Calculated properties

- MgTa<sub>2</sub>O<sub>6</sub> (magnesium tantalate) (C2/m): vdW-DF2 atomic volume 13.2 Å3/atom [expt.: MgTa2O6 (P42/mnm): volume = 11.38 Å³/atom (diffraction)]
- NiSe2 (P-3m1), -1.2% biaxial strain in the (0001) plane: HSE06+D3(BJ) min. optical phonon freq. at Γ (imag. as negative) 149.1 cm^-1
- CdCu<sub>2</sub>ZnO<sub>4</sub> (cadmium copper zinc oxide) (P-42m): GGA-PBEsol formation enthalpy -0.79 eV/atom
- ReTiB<sub>2</sub> (rhenium titanium boride) (Amm2): r²SCAN theoretical electronic band gap 0.00 eV
- Al<sub>7</sub>P<sub>3</sub>As<sub>4</sub> (R3m): PET-OMAD-S (machine-learned potential) Hill-averaged shear modulus G<sub>H</sub> 38.81 GPa, Hill Young's modulus E<sub>H</sub> 99.09 GPa, C<sub>11</sub> 133.7 GPa, C<sub>12</sub> 48.32 GPa, C<sub>13</sub> 39.57 GPa, C<sub>33</sub> 142.8 GPa
- KAg<sub>2</sub>SbSe<sub>4</sub> (I-42m), (100) in-plane biaxial strain of -1%: HISS theoretical electronic band gap 1.50 eV
- MgZn<sub>4</sub>S<sub>5</sub> (magnesium zinc sulfide) (R3m): B1WC theoretical minimum direct energy gap 3.297 eV
- Ga<sub>3</sub>GeCN<sub>3</sub> (Pm), at a pressure of 4.5 GPa: HSE theoretical minimum direct energy gap 3.404 eV